GGA-PBEsol run on La2BiSbO4Te2 [Amm2, orthorhombic] finished: θ_D from the mean sound velocity = 260.3 K
r²SCAN run on MnCoC2 [Amm2, orthorhombic], under 6 GPa finished: θ_D from the mean sound velocity = 572.5 K
HSE run on BaLaFeSnO6 [Pc, monoclinic], in the SrLaFeSnO6 lattice finished: θ_D from the mean sound velocity = 491.0 K
PET-OMAD-S (machine-learned potential) run on InGeP [P3m1] finished: θ_D from the mean sound velocity = 245.3 K
LDA run on Sr2CdH6 [P-3m1, trigonal] finished: θ_D from the mean sound velocity = 418.7 K
MACE-MPA-0 (machine-learned potential) run on Ag3InAl2Se6 [I-42d, tetragonal] finished: θ_D from the mean sound velocity = 192.2 K
r²SCAN run on Zr2NbMn2 [Immm, orthorhombic] finished: θ_D from the mean sound velocity = 347.4 K
r²SCAN run on RuGa2 [P4/mmm, tetragonal] finished: θ_D from the mean sound velocity = 331.0 K [experiment: RuGa2 (orthorhombic TiSi2 type, Fddd): Debye temperature = 450 K (ceramic, from elastic constants, ultrasonic pulse echo)]
SevenNet-0 (machine-learned potential) run on Sr3Ge2O7 [I4/mmm] finished: θ_D from the mean sound velocity = 515.3 K
GGA-PBEsol run on Zn2AlPN4 [I-4, tetragonal] finished: θ_D from the mean sound velocity = 718.4 K
r²SCAN run on CdGe2 [R-3m] finished: θ_D from the mean sound velocity = 198.7 K
r²SCAN run on NaBiTi2O6 (sodium bismuth titanate) [C2/c, monoclinic] finished: θ_D from the mean sound velocity = 287.5 K
r²SCAN run on Hf3NiO [Cmcm, orthorhombic], in the Hf3NiN lattice finished: θ_D from the mean sound velocity = 341.2 K
GGA-PBEsol run on Ca2Sc3Se6 [C2/m, monoclinic], in the Ca2Sc3S6 lattice finished: θ_D from the mean sound velocity = 377.0 K
r²SCAN run on V2Ir [I4/mmm, tetragonal] finished: θ_D from the mean sound velocity = 398.9 K
GGA-PBEsol run on ScAsO3 [R3m] finished: θ_D from the mean sound velocity = 387.8 K